1. HfRaS₃ (I4/mcm, no. 140): HSE06 hybrid DFT theoretical least direct gap 1.85 eV
2. NbAlO₃ (P6̄m2, no. 187): HSE06 hybrid DFT theoretical least direct gap 2.49 eV
3. V₂ScYO₈ (I4̄m2, no. 119): HSE06 hybrid DFT theoretical least direct gap 4.31 eV
4. AlSiCN (P3m1): r2SCAN meta-GGA theoretical least direct gap 4.78 eV
5. NbBO4 (I41/amd): optB86b-vdW theoretical least direct gap 2.75 eV
6. Na₃CN₅ (P1̄, no. 2): r²SCAN+rVV10 theoretical least direct gap 3.96 eV
7. Ca5Zr3F22 (P21212): HSE06 hybrid DFT theoretical least direct gap 7.78 eV
8. Ti₂Ag₂P₂S₁₁ (Pnma, no. 62): HSE06 hybrid DFT theoretical least direct gap 1.62 eV
9. Pb₃Se₂Br₂ (R3̄m, no. 166): HSE06+D3 theoretical least direct gap 1.42 eV, density 7.34 g/cm³, energy above competing phases 33 meV/atom [lab value: Pb3Se2Br2 (cubic): density = 7.707 g/cm³ (X-ray density)]
10. SnCaTe₂ (R3̄m, no. 166): HSE06 hybrid DFT theoretical least direct gap 1.52 eV
11. ScCl3 (R-3): HSE06 hybrid DFT theoretical least direct gap 5.37 eV
12. Sn₂Ca₂GeTe₅ (R3̄m, no. 166): HSE06 hybrid DFT theoretical least direct gap 1.01 eV
13. matlockite lead chloride fluoride: HSE06 hybrid DFT theoretical least direct gap 4.57 eV, density 7.00 g/cm³, energy above competing phases -30 meV/atom [lab value: optical gap = 4.59 eV (single crystal, transmission edge), density = 7.05 g/cm³ (matlockite)]
14. Cd₆Se₅Br₂ (I4̄m2, no. 119): HSE06 hybrid DFT theoretical least direct gap 1.85 eV
15. CH₃NH₃SnI₃ (Pm, no. 6): HSE06 hybrid DFT theoretical least direct gap 0.85 eV
16. ZrNiBa₂O₆ (Fm3̄m, no. 225): HSE06 hybrid DFT theoretical least direct gap 1.98 eV
17. CaCO3 (P-1): HSE06 hybrid DFT theoretical least direct gap 7.04 eV
18. RhKO₂ (R3̄m, no. 166): r²SCANh theoretical least direct gap 3.11 eV, density 5.80 g/cm³
19. α-distrontium divanadate (P1̄, no. 2): r2SCAN meta-GGA theoretical least direct gap 3.86 eV [lab value: band gap = 2.97 eV (powder, UV-visible absorption edge)]
20. PbAlIO6 (P312): HSE06 hybrid DFT theoretical least direct gap 3.54 eV
21. CeThRh2Sb2 (P-4m2): HSE06 hybrid DFT theoretical least direct gap 1.02 eV
22. SbOCl (P21/m): HSE06 hybrid DFT theoretical least direct gap 3.24 eV
23. TlI-type AgCl (Cmcm): HSE06 hybrid DFT theoretical least direct gap 3.52 eV [lab value: AgCl (Fm-3m): smallest direct gap = 5.15 eV (single crystal, direct transition at zone centre)]
24. AuAgS (P2₁/m, no. 11): HSE06 hybrid DFT theoretical least direct gap 0.85 eV, theoretical band gap with spin-orbit coupling 0.74 eV